Computed values

GaAl₆P₇ (R3m), uniaxial [1-100] strain of +1%
functional: DFT-PBEsol
volume per atom: 21 Å^3/atom

Cd₄Zn₃S₇ (Imm2)
functional: TPSS
volume per atom: 23 Å^3/atom

cubic Laves phase yttrium dialuminide, biaxial ε∥ = -0.5%, (001) plane
functional: PET-MAD-S 1.6 (machine-learned potential)
volume per atom: 20 Å^3/atom

BST50 (Pmm2), uniaxial [001] strain of +2.4%
functional: DFT-r2SCAN
volume per atom: 13 Å^3/atom

Fe₃Co₄Ni₅ (Pmm2)
functional: EAM (force field)
volume per atom: 11 Å^3/atom

Zn₃NCl₃ (Pm-3m)
functional: DFT-PBEsol
volume per atom: 16 Å^3/atom

LiFePO4 (R-3), +3% biaxial strain in the (0001) plane
functional: PET-OMat-S (machine-learned potential)
remark: not the ground state
volume per atom: 12 Å^3/atom
observed: unstrained LiFePO4 (Pnma): volume 10.40 Å³/atom (293 K, diffraction)

SnGeSSe3 (Pm), +2.4% biaxial strain in the (001) plane
functional: PET-MAD-S 1.6+D3(BJ) (machine-learned potential)
volume per atom: 24 Å^3/atom

strontium aluminum tantalate (P4/mmm), biaxial ε∥ = -0.75%, (110) plane
functional: DFT-r2SCAN
volume per atom: 12 Å^3/atom

sodium silicide (C2/c), biaxial ε∥ = +2.4%, (001) plane
functional: SevenNet-l3i5+D3(BJ) (machine-learned potential)
volume per atom: 22 Å^3/atom
observed: unstrained NaSi (C2/c): volume 24.23 Å³/atom (293 K, diffraction)

AgInPBr (I212121), at 2 GPa
functional: DFT-r2SCAN
volume per atom: 27 Å^3/atom

Sn₅S₂Se₃ (R-3m), uniaxial [100] strain of -3%
functional: DFT-PBE
volume per atom: 26 Å^3/atom

BaSr₂Hf₃O₉ (P-3m1)
functional: SevenNet-l3i5 (machine-learned potential)
volume per atom: 14 Å^3/atom

Hf2Nb2CrN5 (I4/mmm), -2.4% biaxial strain in the (001) plane
functional: PET-OMat-S (machine-learned potential)
volume per atom: 11 Å^3/atom

Nb₂TiC₃ (P-3m1)
functional: PET-MAD-S 1.6 (machine-learned potential)
volume per atom: 11 Å^3/atom

Pb₂AlTaO₆ (P4/mmm)
functional: DFT-PBE
volume per atom: 13 Å^3/atom